BEEF-vdW run on ordered Mg0.5Cd0.25Hg0.25Te (I-4, tetragonal) finished: lowest optical phonon at the zone centre (negative if imaginary) = 31.02 cm⁻¹
TPSS run on SrLaCo2N2 (P-4m2, tetragonal) finished: density of states within about 0.2 eV of the Fermi level = 0.514 states/eV per atom
MACE-MPA-0 (machine-learned potential) run on Sb2O2Te (I4/mmm, tetragonal) finished: volume = 19.1 Å³ per atom
HSE06+D3 run on Bi4Sb2S3 (P-3m1), +1.5% biaxial strain in the (0001) plane finished: lowest optical phonon at the zone centre (negative if imaginary) = -73.49 cm⁻¹
PBEsol run on In2Al4P3As3 (P3m1, trigonal), on the lattice of Ga2Al4P3As3 finished: static dielectric constant = 11.3
r²SCAN+SOC run on ScAgSeTe (R-3m, rhombohedral) finished: volume = 24.9 Å³ per atom
r2SCAN run on Ag2CdSiSe3Te (Cm, monoclinic), -1.5% biaxial strain in the (100) plane finished: energy relative to the unstrained cell = 2.444 meV/atom, mean in-plane stress, positive in tension = -0.951 GPa
r2SCAN run on TiCu4 (I4/m, tetragonal) finished: formation energy = -0.09 eV per atom [measured: TiCu4 (Pnma): formation enthalpy = -27.65 kJ/mol (calorimetry)]
PBEsol run on ordered In0.5Al0.5P0.5As0.5 (Pmm2, orthorhombic), -1.2% biaxial strain in the (010) plane finished: volume = 23.6 Å³ per atom
GFN1-xTB (tight binding) run on Nb7V (I4/mmm, tetragonal) finished: lowest optical phonon at the zone centre (negative if imaginary) = 90.19 cm⁻¹
rMS-RPBEl run on Fr2RhF5 (P4/mmm, tetragonal) finished: formation energy = -2.08 eV per atom
PBEsol run on Ta4CN3 (Pmm2, orthorhombic) (remark: without LO-TO splitting) finished: highest zone-center phonon frequency = 675 cm⁻¹
r²SCAN+SOC run on SnTe3 (P4/mmm, tetragonal) (remark: doubtful) finished: density of states within about 0.2 eV of the Fermi level = 0.502 states/eV per atom
r2SCAN run on Cs2RuO2Cl4 (I4/mmm, tetragonal) finished: mean electronic relative permittivity = 2.788, long-wavelength refractive index (mean over directions) = 1.670
r2SCAN run on TiPdAl (P63/mmc, hexagonal), +2% biaxial strain in the (0001) plane finished: density of states within about 0.2 eV of the Fermi level = 0.650 states/eV per atom, energy relative to the unstrained cell = 9.577 meV/atom, mean in-plane stress, positive in tension = 5.303 GPa
PBEsol run on ordered Cs0.5Rb0.5Te (Pmc21, orthorhombic) finished: longitudinal speed of sound in a polycrystal = 2.244 km/s, transverse speed of sound in a polycrystal = 1.283 km/s, elastic Debye temperature = 123.6 K